{"formula": "NbCr₃Ag₂S₈", "sg": "No. 166", "case": "uud state", "xc": "r2SCAN-L", "largest local spin magnetic moment μ_spin [μ_B]": 2.842, "energy relative to the ferromagnetically initialized state [meV per Cr atom]": 20.37}
{"formula": "IrRb₄O₄", "sg": "No. 12", "xc": "DFT (r2SCAN)", "largest local spin magnetic moment μ_spin [μ_B]": 1.675}
{"formula": "MnK₂CsSe₄", "sg": "No. 121", "case": "uud state", "xc": "hybrid DFT (HSE06)", "largest local spin magnetic moment μ_spin [μ_B]": 2.849}
{"formula": "Pt₂MoS₄Te₂", "sg": "No. 12", "xc": "hybrid DFT (HSE06)", "largest local spin magnetic moment μ_spin [μ_B]": 1.693}
{"formula": "MnMgCl₄", "sg": "No. 10", "xc": "DFT (PBEsol)", "largest local spin magnetic moment μ_spin [μ_B]": 4.323}
{"formula": "Ag₇Fe", "sg": "No. 139", "xc": "DFT (r2SCAN)", "largest local spin magnetic moment μ_spin [μ_B]": 3.153}
{"formula": "Sr2Mn2OSe2F2", "sg": "I4/mmm", "case": "spins alternating (101) planes", "xc": "DFT (PBEsol)", "largest local spin magnetic moment μ_spin [μ_B]": 3.970, "energy difference ΔE with respect to the ferromagnetically initialised state [meV per Mn atom]": -257.1}
{"formula": "GaV₃O₈", "sg": "No. 8", "case": "FM ordering", "xc": "GAM", "largest local spin magnetic moment μ_spin [μ_B]": 1.033}
{"formula": "AgGdOSe", "sg": "No. 129", "xc": "PBEsol+SOC", "largest local spin magnetic moment μ_spin [μ_B]": 6.728, "highest atom-resolved orbital moment m_L in absolute value [μ_B]": 0.025}
{"formula": "VNiCo₄S₈", "sg": "No. 160", "xc": "hybrid DFT (HSE06)", "remark": "doubtful", "largest local spin magnetic moment μ_spin [μ_B]": 2.423}
{"formula": "NiGeO₃", "sg": "No. 63", "xc": "HLE17", "largest local spin magnetic moment μ_spin [μ_B]": 1.584}
{"formula": "Sc2NiInO6", "sg": "R3", "xc": "LDA+U", "largest local spin magnetic moment μ_spin [μ_B]": 2.132}
{"formula": "CrAsSe₄", "sg": "No. 12", "case": "parallel magnetic moments", "xc": "HSEsol", "largest local spin magnetic moment μ_spin [μ_B]": 2.956}
{"formula": "AlCr₄CuSe₈", "sg": "No. 216", "case": "uniaxial strain ∥ [110]: +2%, transverse dimensions constant", "xc": "DFT (LDA)", "largest local spin magnetic moment μ_spin [μ_B]": 3.283}
{"formula": "Co₃MnGe₂O₈", "sg": "No. 74", "xc": "DFT (r2SCAN)", "largest local spin magnetic moment μ_spin [μ_B]": 4.500}
{"formula": "Zn₂CuP₂O₈", "sg": "No. 2", "case": "-3.6% (100) biaxial strain, out-of-plane dimension fixed", "xc": "hybrid DFT (HSE06)", "largest local spin magnetic moment μ_spin [μ_B]": 0.755, "strain energy E_s [meV per atom]": 21.11, "mean in-plane normal stress in the tension-positive convention [GPa]": -8.618}
{"formula": "WCoSr₂O₆", "sg": "No. 225", "case": "(001) biaxial strain, ε = +1.6%", "xc": "hybrid DFT (HSE06)", "largest local spin magnetic moment μ_spin [μ_B]": 2.715, "experiment": "unstrained WCoSr2O6 (P21/c): ordered moment 2.35 μB (powder, for Co, 4 K, neutron diffraction)"}
{"formula": "MnPt4Ni5", "sg": "P4/m", "xc": "DFT (PBEsol)", "largest local spin magnetic moment μ_spin [μ_B]": 0.000}
{"formula": "CrMgSi₄O₁₀", "sg": "No. 130", "xc": "HISS", "largest local spin magnetic moment μ_spin [μ_B]": 3.329}
{"formula": "VLiBr₄", "sg": "No. 10", "case": "120° magnetic spiral", "xc": "hybrid DFT (HSE06)", "largest local spin magnetic moment μ_spin [μ_B]": 1.944}
{"formula": "C₁₄H₁₀Cl₄FeO₂S₇", "sg": "No. 2", "case": "4 GPa", "xc": "TASK", "largest local spin magnetic moment μ_spin [μ_B]": 4.006}
{"formula": "Cs2CrF4", "sg": "I4/mmm", "xc": "DFT (r2SCAN)", "remark": "not the ground state", "largest local spin magnetic moment μ_spin [μ_B]": 3.303}
{"formula": "CeAg3Sb2", "sg": "P-3m1", "xc": "hybrid DFT (HSE06)", "largest local spin magnetic moment μ_spin [μ_B]": 0.992}
{"formula": "ULi₂Te₃", "sg": "No. 12", "xc": "PBEsol+U+SOC", "largest local spin magnetic moment μ_spin [μ_B]": 2.008, "highest atom-resolved orbital moment m_L in absolute value [μ_B]": 3.325}
{"formula": "ZrUCsTe₅", "sg": "No. 51", "xc": "HISS", "largest local spin magnetic moment μ_spin [μ_B]": 2.070}
{"formula": "Mn₂MgO₄", "sg": "No. 63", "xc": "hybrid DFT (HSE06)", "largest local spin magnetic moment μ_spin [μ_B]": 3.797}
{"formula": "BiMn₂Na₃O₆", "sg": "No. 12", "case": "5 GPa", "xc": "r2SCAN+rVV10", "largest local spin magnetic moment μ_spin [μ_B]": 3.630}
{"formula": "MnSbS₂Br", "sg": "No. 12", "case": "-3% (001) biaxial strain, out-of-plane dimension fixed", "xc": "DFT (LDA)", "largest local spin magnetic moment μ_spin [μ_B]": 4.602, "strain energy E_s [meV per atom]": 17.74, "mean in-plane normal stress in the tension-positive convention [GPa]": -4.766}
{"formula": "Mg6OsS6O2", "sg": "I4/mmm", "xc": "DFT (r2SCAN)", "remark": "doubtful: differences from other cells or methods may come from unequal k-meshes, smearings or other settings", "largest local spin magnetic moment μ_spin [μ_B]": 1.135}
{"formula": "Ni₇Cr", "sg": "No. 123", "xc": "HLE17", "remark": "doubtful", "largest local spin magnetic moment μ_spin [μ_B]": 3.447}
{"formula": "TiMn₂NiO₆", "sg": "No. 146", "xc": "r2SCAN-L", "largest local spin magnetic moment μ_spin [μ_B]": 4.002}
{"formula": "TiMnCl₆", "sg": "No. 148", "xc": "DD-RSH-CAM", "largest local spin magnetic moment μ_spin [μ_B]": 4.670}